DFT results

Task: estimate the r2SCAN result for tetragonal Sn4AlPt15 [P4/mmm, tetragonal].
Answer: volume per atom 16.0 Å^3/atom

Q: What does r2SCAN give for orthorhombic AlLa2Ge2 [Immm, orthorhombic]?
A: The volume per atom is 24.6 Å^3/atom.

Q: What does r2SCAN+rVV10 give for rhombohedral scandium sesquitelluride [R-3m, rhombohedral]?
A: The volume per atom is 30.0 Å^3/atom.
Experimentally, Sc2Te3 (Fddd) has a volume of 29.41 Å³/atom (298 K, diffraction).

Q: What does r2SCAN give for hexagonal Zn2Ta [P6_3/mmc, hexagonal]?
A: The volume per atom is 14.5 Å^3/atom.

Task: estimate the r2SCAN+rVV10 result for orthorhombic GeS [Pnma] (no spin).
Answer: volume per atom 21.1 Å^3/atom
When GeS (Pnma) is measured, the volume is 20.48 Å³/atom (diffraction).

Task: estimate the r2SCAN result for tetragonal CoTa4Ge [I422, tetragonal] (no spin).
Answer: volume per atom 16.0 Å^3/atom

Task: estimate the PBEsol result for RhPd2 [P-3m1].
Answer: volume per atom 14.2 Å^3/atom

Task: estimate the r2SCAN+rVV10 result for KCdSb [P63/mmc].
Answer: volume per atom 33.4 Å^3/atom

Task: estimate the r2SCAN result for K3AuTe [Pnma].
Answer: volume per atom 45.9 Å^3/atom

Q: What does r2SCAN give for Na6Si2Se7 [C2/c]?
A: The volume per atom is 25.8 Å^3/atom.
Measurements on it find a volume of 25.80 Å³/atom (diffraction).

Task: estimate the r2SCAN+rVV10 result for cubic Al16Pd7Hf6 [Fm-3m, cubic].
Answer: volume per atom 16.0 Å^3/atom

Task: estimate the r2SCAN+rVV10 result for orthorhombic Sn2Ca3O7 [Cmc2_1, orthorhombic].
Answer: volume per atom 12.9 Å^3/atom

Task: estimate the HSE06 result for rhombohedral InZnPS [R3m, rhombohedral].
Answer: volume per atom 23.1 Å^3/atom

Q: What does r2SCAN+rVV10 give for monoclinic In2CaF8 [C2/m, monoclinic]?
A: The volume per atom is 14.3 Å^3/atom.

Q: What does r2SCAN give for rhombohedral Bi2SeS2 [R-3m, rhombohedral]?
A: The volume per atom is 28.4 Å^3/atom.

Q: What does r2SCAN give for monoclinic In2LiAsTe2 [Cc, monoclinic] (no spin)?
A: The volume per atom is 31.6 Å^3/atom.

Q: What does r2SCAN give for ScHf2N3 [P-3m1]?
A: The volume per atom is 11.5 Å^3/atom.

Task: estimate the r2SCAN result for orthorhombic CuLaBaSe3 [Pnma, orthorhombic].
Answer: volume per atom 28.2 Å^3/atom

Task: estimate the r2SCAN+rVV10 result for orthorhombic RuZnO4 [Cmmm, orthorhombic].
Answer: volume per atom 10.5 Å^3/atom

Task: estimate the HSE06 result for monoclinic Sr4BaO5 [C2/m, monoclinic].
Answer: volume per atom 17.9 Å^3/atom

Q: What does r2SCAN give for pyrochlore lead pyrotantalate [Fd-3m, cubic]?
A: The volume per atom is 14.0 Å^3/atom.

Q: What does r2SCAN give for rhombohedral discandium carbide [R-3m, rhombohedral] (no spin)?
A: The volume per atom is 17.7 Å^3/atom.

Q: What does LDA give for hexagonal AlGaHf4C2 [P-6m2, hexagonal]?
A: The volume per atom is 15.7 Å^3/atom.

Q: What does r2SCAN give for monoclinic In16MoTi47 [Cm, monoclinic]?
A: The volume per atom is 18.3 Å^3/atom.